DFT results

According to r2SCAN+U, the (20-21) face of 2H delafossite copper indium oxide (remark: may be polar) has a surface energy σ of 1.17 J m-2.

According to Boltzmann equation in PET-MAD, on a structure that the potential relaxed and DFT didn't, Mg5Se3S2 (P-1) (temperature: 300) has a relative contribution of four-phonon processes to the scattering of heat-carrying modes at room temperature, from the Boltzmann transport equation with a machine-learned potential of 7.1 %, a cutoff MFP giving half of the total lattice thermal conductivity at room temperature by the BTE with a machine-learned force field of 23.5 nm, a lattice thermal conductivity along the a axis at room temperature from the Boltzmann transport equation with a machine learning interatomic potential of 2.76 W/mK, a MLIP-based phonon thermal conductivity in the b direction at room temperature from Boltzmann transport theory of 2.96 W/mK and a phonon thermal conductivity along the c axis at room temperature from the BTE with an ML potential of 3.12 W/mK.

According to r2SCAN+D4, the (0001) face of GaSiSe (R-3m) has a surface energy σ of 0.12 J m-2.

At the PBEsol level, the (001) face of Rh2Zr2GeTe (P-4m2) (remark: may be polar) shows a surface energy σ of 1.76 J m-2.

According to r2SCAN+rVV10, GeTe (P63mc) has an incompressibility of 32 GPa. Experimentally, GeTe (R3m) has a bulk modulus of 35 GPa (synchrotron powder XRD in a diamond anvil cell).

At the r2SCAN level, V2B3 (Cmcm) shows an incompressibility of 294 GPa.

According to HSE06, LaSmB2O6 (R-3) has a formation energy per atom of -3.17 eV atom⁻¹.

At the r2SCAN level, AlGa3N4 (Cm) shows a modulus of elasticity in shear of 118 GPa and a modulus of elasticity of 296 GPa.

At the r2SCAN level, SnSr3O4 (I-43m) shows a volume per atom of 17.2 Å³/atom.

At the r2SCAN level, the (101) face of AlYBa2O5 (P21/m) shows a surface energy σ of 0.95 J m-2.

At the r2SCAN+rVV10 level, CaP3NOF18 (P3) shows a ρ of 2.67 g/cm³, an energy relative to competing phases of 13 meV/atom and a cohesive energy E_c of 4.26 eV atom⁻¹.

According to r2SCAN+rVV10, 1T-cobalt ditelluride has a net magnetic moment μ of 0.00 μB per atom.